1. N<sub>2</sub>WZr [P3, no. 143], titanium replacing zirconium (TiZr) (3-fold site), sublattice concentration 1/9: DFT (PBEsol) lattice parameter a 5.199 angstrom, lattice constant c 5.820 angstrom, average bond length at the dopant site (3 nearest neighbors) 2.013 angstrom, relative variation of the volume per atom -0.854 %
2. GeSi [P3m1, no. 156], sulfur replacing germanium (SGe), sublattice concentration 1/18: r2SCAN meta-GGA lattice parameter a 3.919 angstrom, lattice constant c 6.395 angstrom, average bond length at the dopant site (4 nearest neighbors) 2.441 angstrom, relative variation of the volume per atom -0.163 %
3. KBiTe2 [R-3m], P substituting for Te, under -0.8% of biaxial strain in the (0001) plane, 1 in 14: DFT (PBE) lattice parameter a 4.560 angstrom, lattice constant c 24.98 angstrom, average bond length at the dopant site (6 nearest neighbors) 3.174 angstrom, relative variation of the volume per atom -0.508 %
4. beta-yttrium disilicate [C2/m, no. 12]: DFT (PBE) lattice parameter a 6.917 angstrom, lattice constant b 9.065 angstrom, lattice constant c 4.780 angstrom, density 3.919 g/cc, mean nearest-neighbour (NN) spacing 1.755 angstrom, lattice angle β of the conventional cell 102.0 deg; vs observed: a = 6.9, b = 8.98, c = 4.72 Å (on the paper's own axes), density 4.05 g/cm³ (keiviite, monoclinic, thortveitite group)